Relaxed structures from a DFT study of Al on Ge's site in GeO2 (P3121)

They can include metastable forms and reference structures, such as a clean host or a free molecule. Learned potentials proposed many of the starting structures, and made any amorphous part.

A periodic cell (AlGe23O48, net moment 1 μB), relaxed in DD-RSH-CAM with forces of up to 0.19 eV/Å left:
72
Lattice="-4.9875 -8.6387 0 -9.9751 0 0 0 0 -11.3487" pbc="T T T"
Ge -11.098 -1.967 -11.317
O -9.212 -4.776 -10.782
O -4.242 -4.758 -10.81
O -1.745 -0.463 -10.791
O -6.72 -0.509 -10.733
O -13.735 -7.398 -10.108
O -8.71 -7.373 -10.027
O -11.19 -3.051 -9.995
O -6.192 -3.065 -9.996
Ge -7.703 -8.635 -9.452
Ge -5.181 -4.35 -9.434
Ge -10.188 -4.327 -9.432
Al -12.852 -8.6 -9.326
O -11.199 -5.597 -8.902
O -6.204 -5.606 -8.894
O -8.758 -1.317 -8.866
O -3.715 -1.285 -8.918
O -11.678 -8.187 -8.175
O -6.744 -8.175 -8.106
O -9.224 -3.907 -8.077
O -4.222 -3.858 -8.105
Ge -11.098 -6.714 -7.591
Ge -6.126 -6.677 -7.551
Ge -8.639 -2.377 -7.556
Ge -3.63 -2.342 -7.563
O -9.483 -6.896 -7.027
O -4.512 -6.9 -7.018
O -7.027 -2.608 -6.993
O -2.028 -2.567 -7.005
O -11.978 -6.091 -6.238
O -7.001 -6.06 -6.21
O -9.496 -1.788 -6.177
O -4.525 -1.73 -6.233
Ge -13.581 -6.292 -5.686
Ge -8.62 -6.278 -5.685
Ge -11.112 -1.972 -5.662
Ge -6.132 -1.965 -5.683
O -9.219 -4.774 -5.122
O -4.207 -4.785 -5.124
O -6.724 -0.463 -5.107
O -1.737 -0.46 -5.12
O -13.689 -7.36 -4.342
O -8.707 -7.35 -4.341
O -11.218 -3.044 -4.319
O -6.184 -3.027 -4.332
Ge -12.692 -8.632 -3.78
Ge -7.698 -8.618 -3.791
Ge -10.204 -4.322 -3.795
Ge -5.191 -4.315 -3.799
O -11.199 -5.605 -3.249
O -6.221 -5.566 -3.245
O -8.715 -1.269 -3.234
O -3.702 -1.261 -3.228
O -6.731 -8.152 -2.451
O -11.742 -8.17 -2.418
O -9.237 -3.857 -2.445
O -4.231 -3.841 -2.447
Ge -11.121 -6.654 -1.894
Ge -6.128 -6.643 -1.909
Ge -8.659 -2.344 -1.905
Ge -3.588 -2.349 -1.911
O -4.51 -6.83 -1.399
O -7.037 -2.543 -1.352
O -9.517 -6.893 -1.336
O -2 -2.57 -1.325
O -12.01 -6.033 -0.567
O -7.02 -6.042 -0.567
O -4.509 -1.745 -0.57
O -9.498 -1.729 -0.544
Ge -8.622 -6.279 -0.002
Ge -3.646 -6.279 -0.013
Ge -6.079 -2.096 -0.033

A periodic cell (AlGe23O48, charge +1), relaxed in DD-RSH-CAM:
72
Lattice="-4.9875 -8.6387 0 -9.9751 0 0 0 0 -11.3487" pbc="T T T"
O -9.22 -4.795 -10.819
O -4.237 -4.736 -10.82
O -1.74 -0.464 -10.801
O -6.659 -0.553 -10.681
O -13.718 -7.371 -10.165
O -8.732 -7.387 -10.034
O -6.196 -3.057 -10.009
O -11.184 -3.036 -10.012
Ge -10.176 -4.311 -9.486
Al -7.951 -0.013 -9.469
Ge -2.726 -0.008 -9.469
Ge -5.185 -4.346 -9.443
O -11.197 -5.596 -8.926
O -6.201 -5.614 -8.92
O -3.733 -1.282 -8.914
O -8.721 -1.297 -8.771
O -11.654 -8.096 -8.254
O -6.748 -8.181 -8.125
O -9.238 -3.924 -8.102
O -4.235 -3.861 -8.105
Ge -6.126 -6.685 -7.579
Ge -3.641 -2.345 -7.561
Ge -11.053 -6.512 -7.506
Ge -8.643 -2.424 -7.505
O -9.487 -6.884 -6.993
O -4.504 -6.91 -7.047
O -7.022 -2.634 -6.979
O -2.04 -2.59 -7.005
O -12.032 -6.091 -6.2
O -6.984 -6.062 -6.226
O -9.512 -1.824 -6.154
O -4.544 -1.718 -6.242
Ge -3.687 -6.291 -5.665
Ge -6.137 -1.975 -5.663
Ge -1.162 -1.984 -5.656
Ge -8.578 -6.271 -5.648
O -6.78 -0.457 -5.165
O -9.242 -4.775 -5.146
O -4.267 -4.776 -5.132
O -1.745 -0.459 -5.138
O -13.726 -7.366 -4.338
O -8.698 -7.354 -4.33
O -11.246 -3.055 -4.314
O -6.199 -3 -4.292
Ge -12.71 -8.637 -3.796
Ge -7.693 -8.634 -3.793
Ge -10.213 -4.319 -3.799
Ge -5.223 -4.309 -3.778
O -11.197 -5.619 -3.277
O -6.26 -5.565 -3.252
O -3.699 -1.284 -3.254
O -8.73 -1.269 -3.239
O -6.728 -8.171 -2.454
O -9.237 -3.862 -2.455
O -11.747 -8.183 -2.441
O -4.235 -3.863 -2.441
Ge -11.117 -6.667 -1.924
Ge -6.144 -6.651 -1.924
Ge -8.658 -2.35 -1.917
Ge -3.572 -2.367 -1.937
O -9.518 -6.916 -1.358
O -4.516 -6.818 -1.434
O -7.027 -2.552 -1.384
O -1.978 -2.577 -1.358
O -7.018 -6.064 -0.564
O -11.999 -6.038 -0.59
O -4.482 -1.761 -0.588
O -9.473 -1.742 -0.528
Ge -3.649 -6.236 -0.073
Ge -6.048 -2.137 -0.077
Ge -8.625 -6.308 -0.023
Ge -11.097 -1.961 0
